First-principles data

When MgTe (Fm-3m) (initialized in the P3221 phase) is calculated with PET-MAD-S 1.6+D3(BJ) (machine-learned potential), the Voigt–Reuss–Hill shear modulus is 32.62 GPa, the VRH Young's modulus is 79.55 GPa, the stiffness matrix element C11 is 95.88 GPa, the stiffness matrix element C12 is 22.91 GPa, the stiffness matrix element C44 is 30.27 GPa and the energy difference ΔE vs. the rock salt (B1) structure is 0.00 meV per atom.

We ran SevenNet-l3i5 (machine-learned potential) on ordered Ga₀.₅Al₀.₅As₀.₅Sb₀.₅ (R3m) and found that its Voigt–Reuss–Hill shear modulus is 22.08 GPa, its VRH Young's modulus is 57.91 GPa, its stiffness matrix element C11 is 78.32 GPa, its stiffness matrix element C12 is 33.20 GPa, its stiffness matrix element C13 is 35.92 GPa and its stiffness matrix element C33 is 96.18 GPa.

We ran PET-OMat-S (machine-learned potential) on Co₂Mo (Fd-3m) and found that its Voigt–Reuss–Hill shear modulus is 125.1 GPa, its VRH Young's modulus is 310.5 GPa, its stiffness matrix element C11 is 363.9 GPa, its stiffness matrix element C12 is 117.4 GPa, its stiffness matrix element C44 is 126.4 GPa and its Hill-averaged Poisson ratio is 0.241.

We ran GGA-PBEsol on ordered Cd₀.₂₅Hg₀.₇₅S₀.₇₅Te₀.₂₅ (P3m1) and found that its Voigt–Reuss–Hill shear modulus is 13.82 GPa, its VRH Young's modulus is 38.18 GPa, its stiffness matrix element C11 is 73.24 GPa, its stiffness matrix element C12 is 46.36 GPa, its stiffness matrix element C13 is 38.95 GPa and its stiffness matrix element C33 is 85.39 GPa.

We ran BLYP on ZrSnO₃ (Pm-3m) (pressure: 5 GPa) and found that its Voigt–Reuss–Hill shear modulus is 75.71 GPa, its VRH Young's modulus is 197.5 GPa, its stiffness matrix element C11 is 312.1 GPa, its stiffness matrix element C12 is 95.83 GPa and its stiffness matrix element C44 is 59.43 GPa.

When LaH2F (P6/mmm) is calculated with SevenNet-0 (machine-learned potential), the Voigt–Reuss–Hill shear modulus is 22.17 GPa, the VRH Young's modulus is 60.12 GPa, the stiffness matrix element C11 is 111.8 GPa, the stiffness matrix element C12 is 42.43 GPa, the stiffness matrix element C13 is 24.63 GPa and the stiffness matrix element C33 is 243.2 GPa.

We ran r²SCAN on AlInZnO₄ (Imma) and found that its Voigt–Reuss–Hill shear modulus is 83.42 GPa, its VRH Young's modulus is 215.9 GPa, its Hill-averaged Poisson ratio is 0.294, its polycrystalline longitudinal sound velocity is 7.013 km s⁻¹ and its speed of sound (shear waves, polycrystal) is 3.787 km s⁻¹.

We ran r²SCAN on NbAs (I41md) (on the lattice of NbP) and found that its Voigt–Reuss–Hill shear modulus is 97.01 GPa, its VRH Young's modulus is 258.3 GPa, its stiffness matrix element C11 is 395.0 GPa, its stiffness matrix element C12 is 225.7 GPa, its stiffness matrix element C13 is 192.8 GPa and its stiffness matrix element C33 is 312.2 GPa.

We ran GGA-PBE on ordered InP₀.₈As₀.₂ (Imm2) and found that its Voigt–Reuss–Hill shear modulus is 29.98 GPa and its VRH Young's modulus is 76.54 GPa.

When Li2CdSiSe4 (I-4) is calculated with MACE-MPA-0 (machine-learned potential), the Voigt–Reuss–Hill shear modulus is 14.46 GPa, the VRH Young's modulus is 37.70 GPa, the stiffness matrix element C11 is 47.24 GPa, the stiffness matrix element C12 is 21.27 GPa, the stiffness matrix element C13 is 26.70 GPa and the stiffness matrix element C33 is 44.16 GPa.

When Ni₂Co₄Ir (Cm) is calculated with PET-OMat-S (machine-learned potential), the Voigt–Reuss–Hill shear modulus is 99.41 GPa, the VRH Young's modulus is 252.3 GPa, the Hill-averaged Poisson ratio is 0.269, the polycrystalline longitudinal sound velocity is 5.278 km s⁻¹, the speed of sound (shear waves, polycrystal) is 2.968 km s⁻¹ and the Debye characteristic temperature from elastic data is 436.0 K.

We ran GGA-PBE on 4H-SiC (initial space group P63mc) and found that its Voigt–Reuss–Hill shear modulus is 184.1 GPa, its VRH Young's modulus is 429.3 GPa, its stiffness matrix element C11 is 485.4 GPa, its stiffness matrix element C12 is 106.1 GPa and its stiffness matrix element C13 is 53.41 GPa. Experiment gives SiC (P63mc) a Young's modulus of 434 GPa (4-layer polytype, ceramic, mixed 4H/6H, powder with 0.98 wt% O, 3.12 g/cm3), a C11 of 502 GPa (hexagonal (4H, 6H), single crystal, one value given for both 4H and 6H), a C12 of 95 GPa (hexagonal (4H, 6H), single crystal, one value given for both 4H and 6H) and a C13 of 52 GPa (4H, 300 K). Experiment gives SiC (phase not stated) a shear modulus of 181 GPa (sublimed, 3.157 g/cm3).

When Al₄NPAs₂ (R3m) is calculated with GFN1-xTB (tight binding), the Voigt–Reuss–Hill shear modulus is 25.09 GPa, the VRH Young's modulus is 67.49 GPa, the stiffness matrix element C11 is 110.3 GPa, the stiffness matrix element C12 is 64.33 GPa, the stiffness matrix element C13 is 42.06 GPa and the stiffness matrix element C33 is 135.6 GPa.

We ran PET-MAD-S 1.6 (machine-learned potential) on MgOsYLa (F-43m) and found that its Voigt–Reuss–Hill shear modulus is 20.25 GPa, its VRH Young's modulus is 54.73 GPa, its stiffness matrix element C11 is 96.65 GPa, its stiffness matrix element C12 is 43.63 GPa, its stiffness matrix element C44 is 16.90 GPa and its Hill-averaged Poisson ratio is 0.351.

When β-MoSi₂ (P6₂22) is calculated with GGA-PBEsol, the Voigt–Reuss–Hill shear modulus is 159.4 GPa, the VRH Young's modulus is 385.8 GPa, the stiffness matrix element C11 is 435.8 GPa, the stiffness matrix element C12 is 80.22 GPa, the stiffness matrix element C13 is 130.7 GPa and the stiffness matrix element C33 is 442.6 GPa. In the lab, MoSi2 (I4/mmm) shows a Young's modulus of 407 GPa (ceramic, sintered). In the lab, MoSi2 (tetragonal, I4/mmm) shows a shear modulus of 166.5 GPa (about 96% dense, 6.041 g/cc).

When ZnCuSTe (R3m) is calculated with MACE-MPA-0 (machine-learned potential), the Voigt–Reuss–Hill shear modulus is 14.86 GPa, the VRH Young's modulus is 40.73 GPa, the stiffness matrix element C11 is 74.05 GPa, the stiffness matrix element C12 is 40.83 GPa, the stiffness matrix element C13 is 37.16 GPa and the stiffness matrix element C33 is 93.07 GPa.

We ran MACE-MPA-0 (machine-learned potential) on Sn₂ZrBa₃O₉ (P4/mmm) and found that its Voigt–Reuss–Hill shear modulus is 82.36 GPa, its VRH Young's modulus is 205.9 GPa, its stiffness matrix element C11 is 254.0 GPa, its stiffness matrix element C12 is 76.48 GPa, its stiffness matrix element C13 is 78.71 GPa and its stiffness matrix element C33 is 259.2 GPa.

We ran EAM (force field) on Ni₂PdFe (R3m) and found that its Voigt–Reuss–Hill shear modulus is 52.09 GPa, its VRH Young's modulus is 139.7 GPa, its stiffness matrix element C11 is 239.8 GPa, its stiffness matrix element C12 is 110.6 GPa, its stiffness matrix element C13 is 90.17 GPa and its stiffness matrix element C33 is 259.0 GPa.

We ran PET-OMat-S (machine-learned potential) on Al₂InP₂As (I-4m2) and found that its Voigt–Reuss–Hill shear modulus is 38.31 GPa, its VRH Young's modulus is 97.10 GPa, its stiffness matrix element C11 is 128.9 GPa, its stiffness matrix element C12 is 28.59 GPa, its stiffness matrix element C13 is 52.07 GPa and its stiffness matrix element C33 is 102.3 GPa.

We ran PET-MAD-S 1.6 (machine-learned potential) on Ru₃SiGe₄ (P3m1) and found that its Voigt–Reuss–Hill shear modulus is 36.88 GPa, its VRH Young's modulus is 100.4 GPa, its stiffness matrix element C11 is 167.4 GPa, its stiffness matrix element C12 is 88.48 GPa, its stiffness matrix element C13 is 90.25 GPa and its stiffness matrix element C33 is 218.9 GPa.

We ran CHGNet 0.3.0+D3(BJ) (machine-learned potential) on HfZrMo2O8 (P2/m) and found that its Voigt–Reuss–Hill shear modulus is 81.45 GPa, its VRH Young's modulus is 219.4 GPa, its Hill-averaged Poisson ratio is 0.347, its polycrystalline longitudinal sound velocity is 6.760 km s⁻¹, its speed of sound (shear waves, polycrystal) is 3.272 km s⁻¹ and its Debye characteristic temperature from elastic data is 496.4 K.

When galena (PbS) (Fm-3m) is calculated with PET-MAD-S 1.6 (machine-learned potential), the Voigt–Reuss–Hill shear modulus is 27.54 GPa, the VRH Young's modulus is 71.10 GPa, the stiffness matrix element C11 is 130.8 GPa, the stiffness matrix element C12 is 19.63 GPa, the stiffness matrix element C44 is 16.49 GPa and the Hill-averaged Poisson ratio is 0.291. Experimentally, it has a shear modulus of 32.6 GPa (galena, 293 K), a Young's modulus of 70.2 GPa (rock salt, ultrasonic sound velocity), a C11 of 126 GPa (cubic, single crystal, 298 K), a C12 of 29.8 GPa (cubic), a C44 of 25 GPa (galena, single crystal, 298 K) and a Poisson's ratio of 0.28 (rock salt, ultrasonic sound velocity).

We ran PET-OMat-S (machine-learned potential) on Pd4C (Pm-3m) and found that its Voigt–Reuss–Hill shear modulus is 41.47 GPa, its VRH Young's modulus is 115.3 GPa, its stiffness matrix element C11 is 267.7 GPa, its stiffness matrix element C12 is 127.9 GPa and its stiffness matrix element C44 is 28.83 GPa.

We ran PET-OMAD-S (machine-learned potential) on WTiN (P4/nmm) and found that its Voigt–Reuss–Hill shear modulus is 98.35 GPa, its VRH Young's modulus is 256.1 GPa, its stiffness matrix element C11 is 403.4 GPa, its stiffness matrix element C12 is 275.4 GPa, its stiffness matrix element C13 is 130.9 GPa and its stiffness matrix element C33 is 227.0 GPa.

When hexagonal InN is calculated with PET-MAD-S 1.6 (machine-learned potential), the Voigt–Reuss–Hill shear modulus is 54.56 GPa, the VRH Young's modulus is 144.8 GPa, the stiffness matrix element C11 is 220.6 GPa, the stiffness matrix element C12 is 111.5 GPa, the stiffness matrix element C13 is 91.57 GPa and the stiffness matrix element C33 is 223.9 GPa. In the lab, it shows a C12 of 104 GPa (298 K). In the lab, InN (P63mc) shows a C11 of 225 GPa (film, grazing-incidence inelastic x-ray scattering), a C13 of 108 GPa (film, grazing-incidence inelastic x-ray scattering) and a C33 of 265 GPa (film, grazing-incidence inelastic x-ray scattering).

We ran r²SCAN on 2H-CuGaO2 (P63/mmc) and found that its Voigt–Reuss–Hill shear modulus is 66.47 GPa, its VRH Young's modulus is 177.0 GPa, its stiffness matrix element C11 is 260.9 GPa, its stiffness matrix element C12 is 92.52 GPa and its stiffness matrix element C13 is 106.5 GPa.

When Hf₃Sc₂C₄N (R3m) is calculated with MACE-MPA-0 (machine-learned potential), the Voigt–Reuss–Hill shear modulus is 147.9 GPa, the VRH Young's modulus is 361.2 GPa, the stiffness matrix element C11 is 423.7 GPa, the stiffness matrix element C12 is 112.8 GPa, the stiffness matrix element C13 is 116.7 GPa and the stiffness matrix element C33 is 405.5 GPa.

We ran SevenNet-0 (machine-learned potential) on NbRb₂PAs (Immm) and found that its Voigt–Reuss–Hill shear modulus is 16.50 GPa and its VRH Young's modulus is 42.94 GPa.

When Nb2Cd3P4 (P-43m) is calculated with MACE-MPA-0 (machine-learned potential), the Voigt–Reuss–Hill shear modulus is 23.37 GPa, the VRH Young's modulus is 64.06 GPa, the stiffness matrix element C11 is 121.3 GPa, the stiffness matrix element C12 is 63.31 GPa, the stiffness matrix element C44 is 20.23 GPa and the Hill-averaged Poisson ratio is 0.371.

We ran PET-MAD-S 1.6 (machine-learned potential) on Ga₃P₂As (Imm2) and found that its Voigt–Reuss–Hill shear modulus is 45.87 GPa, its VRH Young's modulus is 113.5 GPa, its Hill-averaged Poisson ratio is 0.237, its H_V (empirical estimate) is 6.926 GPa, its polycrystalline longitudinal sound velocity is 5.407 km s⁻¹ and its speed of sound (shear waves, polycrystal) is 3.175 km s⁻¹.

When CuAu-ordered GaP₀.₅As₀.₅ (P-4m2) is calculated with r2SCAN+D3(BJ), the Voigt–Reuss–Hill shear modulus is 53.19 GPa, the VRH Young's modulus is 130.7 GPa, the stiffness matrix element C11 is 168.4 GPa, the stiffness matrix element C12 is 28.70 GPa and the stiffness matrix element C13 is 55.34 GPa.

When FeHgBaAs₂ (F222) is calculated with PET-OMat-S (machine-learned potential), the Voigt–Reuss–Hill shear modulus is 16.66 GPa, the VRH Young's modulus is 44.71 GPa, the maximum zone-centre phonon frequency ω_max of the modelled cell is 171.8 cm^-1, the Hill-averaged Poisson ratio is 0.342, the polycrystalline longitudinal sound velocity is 3.076 km s⁻¹ and the speed of sound (shear waves, polycrystal) is 1.508 km s⁻¹.